InAuSc (space group P-62m), point defect V(Sc)^{0}, 27 atoms/cell
functional: r2SCAN
mean density of states in a window of roughly ±0.4 eV centred on E_F: 0.425 states/eV per atom

Pd3Zr3GeSi2 (space group Imm2)
functional: HSE06
median energy of optical transitions: 3.432 eV

Al2MgO4 spinel (space group Fd-3m), point defect Te(Mg), site fraction 1/8
functional: HSE06
calculated largest eigenvalue gap in the neighborhood of the Fermi level: 3.383 eV
calculated electronic gap between occupied and empty levels: 3.383 eV

PdFe2Ti3(110) surface (space group P4/mmm), film thickness 6.1 Å
functional: PBEsol
work function: 4.46 eV

vacancy-ordered double perovskite ZrRb2Cl6
functional: r2SCAN
V/N: 29.6 Å³/atom
lab value: volume 29.29 Å³/atom (diffraction)

Ag3KTe2(110) surface (space group C2/m), film thickness 4.3 Å
functional: MS-B86bl
calculated energy gap: 2.04 eV

Ba5SrTi4O14 (space group Amm2)
functional: PBEsol
electron effective mass: 0.61 m₀

CuCa2O3 (space group Immm)
functional: BEEF-vdW
mean density of states in a window of roughly ±0.4 eV centred on E_F: 0.132 states/eV per atom

Ga2Ir2La (space group I4/mmm), point defect Sn(Ga), site fraction 1/10
functional: r2SCAN
lattice parameter a: 4.317 angstrom
cell length c: 10.29 angstrom
average distance from the impurity site to the 5 nearest atoms: 2.628 angstrom
relative change in volume per atom: 1.802 %

InScKCsO4 (space group P-1)
functional: SevenNet-l3i5 (machine-learned potential)
shear modulus (VRH average): 42.38 GPa
polycrystalline Young's modulus (Hill): 108.8 GPa
ω_max(Γ) of the simulation cell: 498.5 cm⁻¹
formation energy referenced to the P2/m phases of K2ScInO4 and Cs2ScInO4: 18.00 meV per atom
polycrystalline Poisson's ratio ν (Hill average): 0.284
longitudinal wave speed c_L in a polycrystal: 5.218 km s⁻¹

AlPt7 (space group Fm-3m), point defect V(Pt)^{0} (next to 2 Al and 10 Pt), Al-rich environment, 32 atoms per supercell
functional: vdW-DF-cx
remark: doubtful: it includes the strain energy of another functional's geometry
E_f: 1.09 eV

ZrHf2S3Se3 (space group Cm)
functional: B3PW91
calculated energy gap: 1.67 eV

Ga8P7As (space group P3m1), point defect Zn(Ga) (site 6 of 8), site fraction 1/24
functional: HSE06
remark: doubtful: it includes the strain energy of another functional's geometry
substitution energy: 1.12 eV

Cr4CoCuS8 (space group F-43m), point defect V(Cr)^{0}, 28 atoms/cell
functional: HISS
total magnetization of the cell: 22 Bohr magnetons
largest local spin magnetic moment μ_spin: 3.012 Bohr magnetons

inverse trirutile V2WO6(100) surface, film thickness 9.3 Å
functional: r2SCAN
⟨d_NN⟩: 1.869 angstrom
film thickness measured between the outermost atomic centers: 8.925 angstrom
shortest nearest-neighbor distance: 1.790 angstrom

BiZr2Sc2As (space group I4mm), point defect V(Bi)^{0}, 30-atom host supercell, chemical potentials taken from the elemental phases
functional: PBEsol
E_f: 3.53 eV